First-principles data

When BaSr2CaSe4 [P2/m] is calculated with DFT (LDA), the computed width of the largest electronic gap close to EF is 1.898 eV and the computed occupied-unoccupied gap is 1.898 eV.

We ran hybrid DFT (HSE06) on Pb2AlTaO6 [R-3] and found that its computed width of the largest electronic gap close to EF is 3.754 eV and its computed occupied-unoccupied gap is 3.754 eV.

We ran optPBE-vdW on Cs3MnO3 [P1] and found that its computed width of the largest electronic gap close to EF is 1.062 eV and its computed occupied-unoccupied gap is 1.062 eV.

We ran hybrid DFT (HSE06) on a lithium-on-zinc substitution (site 3 of 3) in Mg3Cd2Zn3O8 [Pm] (substitution level 1/6) and found that its computed width of the largest electronic gap close to EF is 2.330 eV and its computed occupied-unoccupied gap is 0.000 eV.

When an indium-on-silver substitution in wurtzite-stannite Ag2HgSnSe4 (substitution level 1/8) is calculated with DFT (r2SCAN), the computed width of the largest electronic gap close to EF is 0.208 eV and the computed occupied-unoccupied gap is 0.208 eV.

When a neutral phosphorus vacancy (site 6 of 8) in InGa2Al5P8 [Pm] (cell size N_atoms = 32) is calculated with DFT (r2SCAN) (remark: doubtful), the computed width of the largest electronic gap close to EF is 0.496 eV.

We ran DD-RSH-CAM on BaMgLa2O5 [Immm] and found that its computed width of the largest electronic gap close to EF is 5.280 eV and its computed occupied-unoccupied gap is 5.280 eV.

When Mg2SiO4 [Fddd] is calculated with hybrid DFT (HSE06), the computed width of the largest electronic gap close to EF is 5.989 eV and the computed occupied-unoccupied gap is 5.989 eV. Experimentally, Mg2SiO4 (Pnma) has an optical gap of 8.4 eV (optical absorption and reflectivity).

We ran MGGAC on a hafnium-on-indium substitution in IGZO (InGaZnO4) [R3m] (substitution level 1/7) and found that its computed width of the largest electronic gap close to EF is 1.957 eV and its computed occupied-unoccupied gap is 0.000 eV. In experiments on undoped InGaZnO4 (R-3m), the band gap is 3.27 eV (powder, optical gap).

We ran DFT (r2SCAN) on an atomically thin sheet of InAsS3 and found that its computed width of the largest electronic gap close to EF is 1.296 eV and its computed occupied-unoccupied gap is 1.296 eV.

When WMo3S2Te6 [Cm] is calculated with r²SCANh, the computed width of the largest electronic gap close to EF is 0.998 eV and the computed occupied-unoccupied gap is 0.998 eV.

When In substituting for Ga (site 2 of 2) in Ga2Al3BAs6 [Pm] (1 in 4) is calculated with DD-RSH-CAM, the computed width of the largest electronic gap close to EF is 1.077 eV and the computed occupied-unoccupied gap is 1.077 eV.

When a gold-on-magnesium substitution in Ba2MgBi2 [C2/c] (substitution level 1/6) is calculated with DFT-PBEsol, the computed width of the largest electronic gap close to EF is 0.400 eV and the computed occupied-unoccupied gap is 0.000 eV.

We ran HSE03 on a gold-on-magnesium substitution in chalcopyrite magnesium silicon phosphide (substitution level 1/16) and found that its computed width of the largest electronic gap close to EF is 0.901 eV, its total spin magnetic moment of the cell is 1 Bohr magnetons and its largest on-site spin moment is 0.182 Bohr magnetons. In experiments on undoped MgSiP2 (chalcopyrite, I-42d), the band gap is 2.34 eV (UV-vis-NIR transmittance).

When an arsenic-on-selenium substitution (site 1 of 3) in W2SSe3 [Pmm2] (substitution level 1/12) is calculated with r²SCAN+D3(BJ) (remark: doubtful: the moment doesn't fit the electron count, so bands are partly filled on this k-mesh), the computed width of the largest electronic gap close to EF is 0.650 eV and the computed occupied-unoccupied gap is 0.000 eV.

We ran DD-RSH-CAM on a zinc-on-gallium substitution in Sc2GaAlN4 [Pm] (substitution level 1/4) (remark: doubtful) and found that its computed width of the largest electronic gap close to EF is 2.295 eV.

We ran HSEsol on an iodine-on-bromine substitution in cubic CsYbBr3 (substitution level 1/24) (remark: 4f levels left out) and found that its computed width of the largest electronic gap close to EF is 5.345 eV and its computed occupied-unoccupied gap is 5.345 eV.

When a neutral oxygen interstitial in Al2Ti2GeO9 [C2/m] (cell size N_atoms = 56) is calculated with hybrid DFT (HSE06), the computed width of the largest electronic gap close to EF is 4.013 eV and the computed occupied-unoccupied gap is 4.013 eV.

When a neutral gallium interstitial in Ga5P4Sb [Cm] (cell size N_atoms = 30) is calculated with hybrid DFT (HSE06), the computed width of the largest electronic gap close to EF is 1.353 eV and the computed occupied-unoccupied gap is 0.000 eV.

We ran hybrid DFT (HSE06) on 8H-ZnS [P63mc] and found that its computed width of the largest electronic gap close to EF is 3.296 eV and its computed occupied-unoccupied gap is 3.296 eV. In experiments on it, the band gap is 3.83 eV (8H).

We ran SOGGA11 on a neutral oxygen vacancy in RaFeTeO6 [P312] (cell size N_atoms = 27) (remark: doubtful) and found that its computed width of the largest electronic gap close to EF is 0.226 eV.

When Pb7F12Cl2 [P-6] is calculated with r²SCAN+rVV10, the computed width of the largest electronic gap close to EF is 4.591 eV and the computed occupied-unoccupied gap is 4.591 eV.

When an iridium-on-aluminum substitution in pseudobrookite-type aluminum titanate (substitution level 1/12) is calculated with DFT-PBEsol, the computed width of the largest electronic gap close to EF is 1.434 eV and the computed occupied-unoccupied gap is 1.434 eV.

When Ge3S2Se [P21/m] is calculated with HISS, the computed width of the largest electronic gap close to EF is 1.101 eV and the computed occupied-unoccupied gap is 1.101 eV.